- Ca4Hf3O12Ru in P4/mmm: r2SCAN density ρ 6.277 g/cc, average nearest-neighbour interatomic distance 2.163 Å, a 4.031 Å, c 16.10 Å, average of the 12 shortest interatomic distances from the Ca site 2.849 Å
- FeS6F2 in P-1, no spin: HSE06 computed bandgap 2.20 eV
- C14H10 in P21, pressure: 3 GPa: rVV10 (remark: doubtful: the cell isn't fully relaxed) cell volume per atom 8.2 Å3/atom [measured: C14H10 (P21) at ambient pressure: volume 10.09 Å³/atom (diffraction)]
- CsO3RbSn2 in R-3m: BEEF-vdW cell volume per atom 27.0 Å3/atom